compound	symmetry	case	functional	remark	result	lab value
rhombohedral Be3Zn2SeTe4	R3m	-2.25% uniaxial strain along [11-20], other dimensions held	r2SCANh	-	calculated Eg 2.20 eV	-
Pt2CuAl	Cmmm	-	optPBE-vdW	-	DOS within ~0.2 eV of EF 0.298 states/eV per atom; ⟨vF⟩ 7.543 10⁵ m/s; relative energy vs. the P4/mmm polymorph 37.58 meV per atom	-
cubic MgCu4Tl	F-43m	-	PBEsol	-	DOS within ~0.2 eV of EF 0.441 states/eV per atom; Voigt–Reuss–Hill shear modulus 30.80 GPa; E_Hill 84.45 GPa; C11 141.9 GPa; C12 92.40 GPa; C44 35.67 GPa	-
tetragonal SnHg4Se5	I-4	-	LDA	-	V/N 29.5 Å³ per atom	-
cubic SrLa2Se4	Fd-3m	-	PET-OMAD-S (machine-learned potential)	-	V/N 35.2 Å³ per atom	-
ZrTi2Pd	P4/mmm	-	HSE06	doubtful: it includes the strain energy of another functional's geometry	formation enthalpy -0.28 eV per atom	-
Sr2TeH2	I4/mmm	-	PBEsol	-	Debye temperature from elastic constants 269.2 K	-
CaClI	C2/m	at 0.5 GPa	PBEsol+D3	-	V/N 31.5 Å³ per atom	-
monoclinic ordered Cs1.5Rb0.5PdTe2	C2	at 2 GPa	rev-vdW-DF2	-	calculated smallest valence-to-conduction band gap at the same k-point 0.874 eV	-
trigonal Mg3Cd3Se2Te4	P3m1	+0.5% biaxial strain in the (0001) plane	r2SCAN	-	a-axis length 4.515 Å; unit-cell parameter c 21.88 Å; D_calc 4.638 g/cm^3; mean nearest-neighbour distance 2.720 Å; shortest Te–neighbor distance in the first coordination shell 2.780 Å; longest center-to-vertex distance in the Te coordination polyhedron 2.842 Å	-
tetragonal Fr2MoOBr5	I4mm	on the lattice of Fr2MoOCl5	r2SCAN	-	total magnetic moment per atom 0.11 μB per atom	-
triclinic Pd6Cu2AgZn3	P-1	-	PBEsol	-	bulk modulus B 167 GPa	-
orthorhombic Sc2ZrIn	Pmm2	-	PET-OMat-S (machine-learned potential)	-	Voigt–Reuss–Hill shear modulus 29.06 GPa; E_Hill 75.80 GPa; ν_VRH 0.304; polycrystalline longitudinal sound velocity 4.428 km s⁻¹; polycrystalline shear wave velocity 2.349 km s⁻¹; Debye temperature from elastic constants 273.5 K	-
corundum-type gallium oxide	-	-	r2SCAN+D3(BJ)-ATM	-	average ε∞ 4.005; direction-averaged n(0) 2.001; birefringence n∥ − n⊥ relative to the optic axis -0.030	electronic permittivity 3.69 (α, corundum); Ga2O3 (R-3c): refractive index 2.01 (film, 269 nm, at 633 nm, spectroscopic ellipsometry)
tetragonal Ag2GaBS4	I-4	-	mBEEF	-	formation enthalpy -0.45 eV per atom	-
rhombohedral Cu2PbCl6	R3	-	HSE06+D3(BJ)	doubtful	calculated Eg 0.88 eV	-
rhombohedral LiSc2NbO6	R3	-	optB86b-vdW	doubtful	hole eff. mass (directional harmonic avg.) 3.421 m0	-
monoclinic ordered ZnSe0.75Te0.25	Cm	-	DD-RSH-CAM	-	calculated Eg 2.33 eV	-
monoclinic Na2YBiTe2Se2	P2/m	-	LDA	doubtful: it includes the strain energy of another functional's geometry	alloy formation enthalpy from the P2/m parent compounds Na2YBiSe4 and Na2YBiTe4 16.91 meV per atom	-
orthorhombic VCr3B2	Fmm2	-	PET-OMat-S (machine-learned potential)	-	lowest zone-centre optic mode frequency (negative when imaginary) -181.9 1/cm	-
monoclinic BaIn2Te3Se	C2	-	PBEsol	-	average ε∞ 8.844; direction-averaged n(0) 2.974	-
monoclinic In4N3P	Pm	-	PET-OMat-S (machine-learned potential)	-	formation enthalpy 0.07 eV per atom	-
cubic BaFeO3	Pm-3m	at 3 GPa	r2SCAN	-	total magnetic moment per atom 0.80 μB per atom	BaFeO3 (cubic perovskite, Pm-3m) at ambient pressure: saturation moment per atom 0.7 μB (powder, in a saturating field, magnetisation)
orthorhombic ordered InP0.8Sb0.2	Imm2	-1.2% biaxial strain in the (100) plane	r2SCAN	-	ΔE vs. the undeformed cell 3.052 meV per atom; ⟨σ∥⟩ (tension positive) -1.502 GPa	-
Sn3Si5	P-43m	-	MS1	-	formation enthalpy 0.19 eV per atom	-
rhombohedral RbCd4P2Bi	R-3m	-	HSE06	-	V/N 28.4 Å³ per atom	-
tetragonal Pt2RhCu3	P4/mmm	-	r2SCAN+D3(BJ)	-	DOS within ~0.2 eV of EF 0.886 states/eV per atom; electron spin polarization in an energy window around EF -42.16 %; maximum atom-resolved spin moment 0.908 μ_B	-
monoclinic ZnGePAs	Cc	-	PBEsol	doubtful	static relative permittivity 15.8	-
monoclinic CaSe2	C2/c	-	r2SCAN	-	V/N 25.9 Å³ per atom	-
AlPO2S2	P1	-	PBEsol	-	bulk modulus B 26 GPa	-
rhombohedral CaHOF	R3m	-	SevenNet-l3i5 (machine-learned potential)	-	lowest zone-centre optic mode frequency (negative when imaginary) 225.7 1/cm	-
orthorhombic SnHg3Se2Te2	Fmm2	-	r2SCAN	-	V/N 27.1 Å³ per atom	-